Calculated properties

Within r²SCAN, MnCo3 (R-3m) is found to have a net spin moment of 2.24 μ_B/atom. Experimentally, Co0.75Mn0.25 (alloy, Fm-3m) has a saturation moment per atom of 0.5 μB (magnetisation). FePt₂Zn (P4/mmm) (+2.4% biaxial (001) strain at constant perpendicular cell length) was studied in MACE-MPA-0 (machine-learned potential), where its ΔE vs. the undeformed cell equals 19.42 meV/atom and its avg. in-plane stress (+ = tension) equals 8.462 GPa. Within HSE, ZrPd (P4/nmm) is found to have an atomic volume of 18.7 Å^3/atom. Within HSE, Cu₂Ge (Pnma) (remark: doubtful: it includes the strain energy of another functional's geometry) is found to have an E_form of 0.06 eV/atom. TlIBr₆ (R3̄m) was studied in mBEEF, where its conduction-band effective mass equals 0.56 mₑ. Within r²SCAN, Y₄AuHg (P4/mmm) is found to have a DOS within ~0.2 eV of EF of 1.608 states/eV per atom, a polycrystalline shear modulus in the Voigt-Reuss-Hill approximation of 26.06 GPa, an isotropic Young's modulus in the Voigt–Reuss–Hill (VRH) scheme of 68.01 GPa, a C11 of 93.05 GPa, a C12 of 37.76 GPa and a C13 of 46.46 GPa. Within HSE, ZrGa₆ (Fm3̄m) is found to have a DOS within ~0.2 eV of EF of 0.358 states/eV per atom. Al₅Te₆ (C2/m) (lattice parameters set to In₅Te₆ values) was studied in HSE12s, where its calculated bandgap energy equals 0.00 eV. Within HSE, Ti₂GeN (R3̄m) is found to have an E_form of -1.18 eV/atom. Ca2WSeO8 (P2/c) was studied in N12-SX, where its calculated bandgap energy equals 6.00 eV. C₅H₁₀F₆N₂O₄Se₂ (P2₁/c) was studied in HSE06+D3(BJ), where its calculated bandgap energy equals 5.49 eV. platinum ditelluride (Pa3̄) was studied in SCAN (remark: doubtful: it includes the strain energy of another functional's geometry), where its E − E_1T equals 171.5 meV/atom. CoNi₃ (P6̄m2) was studied in GGA-PBEsol, where its atomic volume equals 10.4 Å^3/atom. Within r2SCAN+SOC, Pt3Cu2 (R-3m) (at 20 GPa) is found to have a DOS within ~0.2 eV of EF of 0.678 states/eV per atom. Within GGA-PBEsol, KMnBiCl₆ (P312) (↑↓↑↓ spin stacking of (101̄0) planes) is found to have a net spin moment of 0.00 μ_B/atom. Ta₂Co₂AlSb (I4̄2d) was studied in SevenNet-0 (machine-learned potential), where its polycrystalline shear modulus in the Voigt-Reuss-Hill approximation equals 41.81 GPa, its isotropic Young's modulus in the Voigt–Reuss–Hill (VRH) scheme equals 115.9 GPa, its C11 equals 235.1 GPa, its C12 equals 142.6 GPa, its C13 equals 136.4 GPa and its C33 equals 231.3 GPa.